First-principles data

formula & symmetry & system & theory & remark & result & expt. \\
\hline
CsNiP$_{3}$O$_{9}$ & No. 146 & - & revTPSS & - & largest local spin magnetic moment μ$_{spin}$ 1.700 μB & - \\
sodium manganese dioxide & No. 2 & - & vdW-DF & - & largest local spin magnetic moment μ$_{spin}$ 3.460 μB & ordered moment 2.92 μB (for Mn, neutron powder diffraction) \\
lithium molybdenum oxide (Li$_{4}$MoO$_{4}$) & No. 87 & - & DFT (PBE) & doubtful: the k-mesh, or the interpolation on it, may be too coarse & largest local spin magnetic moment μ$_{spin}$ 0.447 μB & - \\
CoZr2O5 & Cmcm & - & DFT (r2SCAN) & - & largest local spin magnetic moment μ$_{spin}$ 2.690 μB & - \\
lithium cobalt chloride (Li$_{2}$CoCl$_{4}$) & No. 65 & uniaxial [100] strain of +1.6% & DFT (PBE) & - & largest local spin magnetic moment μ$_{spin}$ 2.548 μB; E$_{strained}$ − E$_{unstrained}$ 0.523 meV atom⁻¹; applied uniaxial stress (σ > 0 for tension) 0.520 GPa & unstrained Li2CoCl4 (low temperature orthorhombic, Cmmm): ordered moment 2.19 μB (for Co, 3.5 K, neutron powder diffraction) \\
MgMnTe2 & P-4m2 & - & TPSS & - & largest local spin magnetic moment μ$_{spin}$ 4.236 μB & - \\
Sb$_{2}$Ni$_{4}$O$_{9}$ & No. 4 & - & DFT (r2SCAN) & - & largest local spin magnetic moment μ$_{spin}$ 1.780 μB & - \\
intermetallic Pd$_{4}$FePt$_{3}$ & No. 139 & - & DFT (r2SCAN) & - & largest local spin magnetic moment μ$_{spin}$ 3.610 μB & - \\
nickel phosphorus triselenide & No. 146 & -1.5% equibiaxial strain in (0001) & TASK & - & largest local spin magnetic moment μ$_{spin}$ 1.373 μB & - \\
MnCoNiF6 & P42nm & - & DFT (r2SCAN) & - & largest local spin magnetic moment μ$_{spin}$ 4.610 μB & - \\
perovskite potassium nickel trifluoride & - & -0.75% equibiaxial strain in (001) & DFT (r2SCAN) & not the ground state & largest local spin magnetic moment μ$_{spin}$ 1.799 μB; E$_{strained}$ − E$_{unstrained}$ 1.131 meV atom⁻¹; mean in-plane normal stress in the tension-positive convention -1.447 GPa & unstrained KNiF3 (cubic, Pm-3m): ordered moment 2.2 μB (for Ni, 4.2 K) \\
Pb$_{4}$FeRuTa$_{2}$O$_{12}$ & No. 139 & - & hybrid DFT (HSE06) & - & largest local spin magnetic moment μ$_{spin}$ 3.976 μB & - \\
silver cobalt iron fluoride (AgCoFeF$_{6}$) & No. 102 & - & PBE+U & - & largest local spin magnetic moment μ$_{spin}$ 4.390 μB & - \\
molybdenum rhenium tin telluride (MoReSn$_{2}$Te$_{8}$) & No. 156 & - & rev-vdW-DF2 & doubtful & largest local spin magnetic moment μ$_{spin}$ 0.242 μB & - \\
chromium(II,III) fluoride & No. 15 & uniaxial [010] strain of -1.5% & DFT (PBE) & - & largest local spin magnetic moment μ$_{spin}$ 3.611 μB; E$_{strained}$ − E$_{unstrained}$ 1.710 meV atom⁻¹; applied uniaxial stress (σ > 0 for tension) -1.980 GPa & Cr2F5 (C2/c): ordered moment 3.59 μB (for Cr, the larger of two sites', assigned to Cr²⁺, at 2 K, by neutron diffraction, on a powder) \\
VCuCl2F & C2/m & at 6 GPa & optB88-vdW+U & - & largest local spin magnetic moment μ$_{spin}$ 2.636 μB & - \\
europium(II) carbonate & No. 160 & under 12 GPa pressure & LAK & - & largest local spin magnetic moment μ$_{spin}$ 6.490 μB & - \\
CoNi2TeO6 & R3 & - & hybrid DFT (HSE06) & - & largest local spin magnetic moment μ$_{spin}$ 2.697 μB & - \\
α-sodium trioxovanadate(V) & - & - & PBE+U & - & largest local spin magnetic moment μ$_{spin}$ 0.000 μB & - \\
La2FeAlO6 & C2/m & - & revPBE & - & largest local spin magnetic moment μ$_{spin}$ 3.961 μB & - \\
tetragonal FeReVO6 & P42nm, No. 102 & - & PBE+U & - & largest local spin magnetic moment μ$_{spin}$ 3.710 μB & - \\
intermetallic V$_{3}$Co & No. 223 & using the V$_{3}$Rh cell parameters & RPBE & - & largest local spin magnetic moment μ$_{spin}$ 0.000 μB & - \\
potassium cobalt niobium oxide (KCo$_{2}$Nb$_{3}$O$_{10}$) & No. 123 & - & PBE+U & - & largest local spin magnetic moment μ$_{spin}$ 2.740 μB & - \\
Li2VO2 & C2/m & - & rSCAN & - & largest local spin magnetic moment μ$_{spin}$ 2.489 μB & - \\